DFT results

At the PBEsol level, AlB<sub>4</sub>N<sub>5</sub> [I-4m2] (+1% strain applied along the [110] axis) (remark: without LO-TO splitting) shows a top zone-centre optical mode of 1183 cm⁻¹. At the r²SCAN level, LaNbS4 [P2/c] (remark: without LO-TO splitting) shows a top zone-centre optical mode of 419 cm⁻¹. According to MACE-MPA-0 (machine-learned potential), Sr<sub>2</sub>NbO<sub>4</sub> [I4/mmm] (under 10 GPa) (remark: without LO-TO splitting) has a top zone-centre optical mode of 670 cm⁻¹. According to HSE06+D3, YClBr<sub>2</sub> [C2/m] (+1.5% isotropic strain within the (001) plane) (remark: without LO-TO splitting) has a top zone-centre optical mode of 258 cm⁻¹. According to LDA, Ag2ZnPbTe4 [I-42m] (remark: without LO-TO splitting) has a top zone-centre optical mode of 189 cm⁻¹. At the PBEsol level, BeCdGeS3O [P1] (+1% biaxial strain in the (010) plane) (remark: without LO-TO splitting) shows a top zone-centre optical mode of 782 cm⁻¹. According to r²SCAN, beta-HfMo2O8 [C2/c] (-3% uniaxial strain along [100]) (remark: without LO-TO splitting) has a top zone-centre optical mode of 1033 cm⁻¹. According to PBEsol, FrYSe<sub>2</sub> [R-3m] (+0.8% strain applied along the [11-20] axis) (remark: without LO-TO splitting) has a top zone-centre optical mode of 199 cm⁻¹. At the PBEsol level, PtZnSi [F-43m] (remark: without LO-TO splitting) shows a top zone-centre optical mode of 242 cm⁻¹. At the PBEsol level, TiNbTa<sub>4</sub> [F-43m] (remark: without LO-TO splitting) shows a top zone-centre optical mode of 270 cm⁻¹. According to PBEsol, SrAu2MgSn [I-4m2] (remark: without LO-TO splitting) has a top zone-centre optical mode of 228 cm⁻¹. According to r²SCAN, Ag<sub>2</sub>Pb<sub>2</sub>S<sub>3</sub> [C2/m] (remark: without LO-TO splitting) has a top zone-centre optical mode of 272 cm⁻¹. At the SevenNet-l3i5 (machine-learned potential) level, BiNbO4 [Cmc21] (remark: without LO-TO splitting) shows a top zone-centre optical mode of 862 cm⁻¹. In the lab, BiNbO4 (Pnna) shows a highest zone-centre phonon of 894 cm⁻¹ (powder, Raman scattering at room temperature). According to r²SCAN, Ga2Al2N3As [P3m1] (+3% biaxial strain in the (0001) plane) (remark: without LO-TO splitting) has a top zone-centre optical mode of 714 cm⁻¹. At the HSE06+D3(BJ) level, W<sub>2</sub>C<sub>3</sub> [P6<sub>3</sub>/mmc] (using the W<sub>2</sub>N<sub>3</sub> cell parameters) (remark: without LO-TO splitting) shows a top zone-centre optical mode of 757 cm⁻¹. According to MACE-MPA-0 (machine-learned potential), InGa<sub>2</sub>N<sub>2</sub>As [Imm2] (-1.5% isotropic strain within the (001) plane) (remark: doubtful: it relaxed to a cell whose proportions differ from the given one's by over 8%; without LO-TO splitting) has a top zone-centre optical mode of 457 cm⁻¹.